{"formula": "C₁₀H₁₄CrN₂NaO₈", "sg": "C2/c, #15", "xc": "r2SCAN+rVV10", "bulk modulus [GPa]": 22}
{"formula": "HfZrFeSi₂", "sg": "C2/m, #12", "xc": "r²SCAN", "bulk modulus [GPa]": 149}
{"formula": "Pt₆AuIn", "sg": "P4/mmm, #123", "xc": "r²SCAN", "bulk modulus [GPa]": 229}
{"formula": "Cu₃O₃F", "sg": "P1̄, #2", "xc": "r²SCAN", "bulk modulus [GPa]": 105}
{"formula": "MnFe3Co4", "sg": "P4/mmm", "xc": "r²SCAN", "bulk modulus [GPa]": 203}
{"formula": "Mn₃FeCo₄", "sg": "P4/mmm, #123", "xc": "r²SCAN", "bulk modulus [GPa]": 205}
{"formula": "Sc₅Pd₄Pt", "sg": "P4/mmm, #123", "xc": "r²SCAN", "bulk modulus [GPa]": 127}
{"formula": "Y₂InC", "sg": "R3̄m, #166", "xc": "r²SCAN", "bulk modulus [GPa]": 72}
{"formula": "YZnGa", "sg": "P6₃mc, #186", "xc": "r²SCAN", "bulk modulus [GPa]": 81}
{"formula": "UCo", "sg": "I213", "xc": "r²SCAN", "bulk modulus [GPa]": 211}
{"formula": "ScZr₂N₃", "sg": "Immm, #71", "xc": "r²SCAN", "bulk modulus [GPa]": 248}
{"formula": "TiVCP", "sg": "P-3m1", "xc": "r²SCAN", "bulk modulus [GPa]": 215}
{"formula": "Ag₄I₃Br", "sg": "I4̄2m, #121", "xc": "r2SCAN+rVV10", "bulk modulus [GPa]": 33}
{"formula": "AcOCl", "sg": "P4/nmm", "xc": "r²SCAN", "bulk modulus [GPa]": 71}
{"formula": "Yb₅Fe₄Al₁₇Si₆", "sg": "P4/mmm, #123", "xc": "r²SCAN", "bulk modulus [GPa]": 91}
{"formula": "CrMn₅Co₂", "sg": "I4/mmm, #139", "xc": "r²SCAN", "bulk modulus [GPa]": 109}
{"formula": "Mg₂MoO₄", "sg": "P4₁22, #91", "xc": "r2SCAN+U", "bulk modulus [GPa]": 151}
{"formula": "Na4MoO2N2", "sg": "P-1", "xc": "r²SCAN", "bulk modulus [GPa]": 54}
{"formula": "BaSrBi₄", "sg": "Pm, #6", "xc": "r2SCAN+rVV10", "bulk modulus [GPa]": 33}
{"formula": "NbNiTe₅", "sg": "Cmcm, #63", "xc": "r2SCAN+rVV10", "bulk modulus [GPa]": 38}
{"formula": "RhRuO4", "sg": "P21/c", "xc": "r²SCAN", "bulk modulus [GPa]": 269}
{"formula": "Sc6Ni2Cu", "sg": "Immm", "xc": "r²SCAN", "bulk modulus [GPa]": 79}
{"formula": "MnB₂", "sg": "Pmmn, #59", "measured": "MnB2 (P6/mmm): bulk modulus 169.9 GPa (powder, X-ray diffraction in a diamond anvil cell)", "xc": "r²SCAN", "bulk modulus [GPa]": 248}
{"formula": "La₂MnAl₃", "sg": "R3̄m, #166", "xc": "r²SCAN", "bulk modulus [GPa]": 65}
{"formula": "V₁₅Al", "sg": "Pm3̄m, #221", "xc": "r²SCAN", "bulk modulus [GPa]": 156}
{"formula": "tetragonal Nb₃Si", "xc": "r²SCAN", "bulk modulus [GPa]": 190}
{"formula": "TaAlB", "sg": "Cmcm, #63", "xc": "r²SCAN", "bulk modulus [GPa]": 207}
{"formula": "Hf₄AlC₂Sb", "sg": "P6̄m2, #187", "xc": "r²SCAN", "bulk modulus [GPa]": 146}
{"formula": "Fe₇PtN₂", "sg": "Fm3̄m, #225", "xc": "r²SCAN", "bulk modulus [GPa]": 210}
{"formula": "TaNi₄Pd", "sg": "F4̄3m, #216", "xc": "r²SCAN", "bulk modulus [GPa]": 243}
{"formula": "Ca2Ir4ZnGe3", "sg": "P-4m2", "xc": "r²SCAN", "bulk modulus [GPa]": 147}
{"formula": "C₂₄H₂₆Cl₂N₄O₁₂", "sg": "P2/c, #13", "xc": "r2SCAN+rVV10", "bulk modulus [GPa]": 21}